BeCdSeTe [Pmm2] by DFT-PBEsol (remark: without LO-TO splitting) → highest zone-center phonon frequency 464 cm⁻¹
WMoN [I-4m2], on the lattice of TiMoN by DFT-PBEsol → resistivity times mean free path, ρλ (along c) 10.45 10⁻¹⁶ Ω m²
cubic gallium arsenide by TPSS → volume 23.2 Å³ per atom [experiment: volume = 22.59 Å³/atom (diffraction)]
ordered Sc0.5In0.5N [P-4m2, no. 115], -1.2% uniaxial strain along [001] by GW (G₀W₀@PBEsol) → calculated band gap 2.17 eV
low quartz (silica), at 4 GPa by non-SCC DFTB (tight binding) → volume 11.0 Å³ per atom [experiment: SiO2 (P3221) at ambient pressure: volume = 12.55 Å³/atom (diffraction)]
Cs2HgO2 [I4/mmm, no. 139] by DFT-PBE → calculated smallest direct gap 2.352 eV
Pb4Te3S [Pm-3m] by DFT-PBE (remark: doubtful: the gap is so narrow that the bands may be crossed or inverted) → calculated band gap 0.13 eV
MgCu2-type lanthanum dialuminide by DFT-PBEsol → Poisson's ratio (Hill average) 0.226, longitudinal speed of sound in a polycrystal 5.259 km/s, transverse speed of sound in a polycrystal 3.129 km/s, elastic Debye temperature 369.0 K [experiment: Debye temperature = 352 K (calorimetric, low-temperature heat capacity)]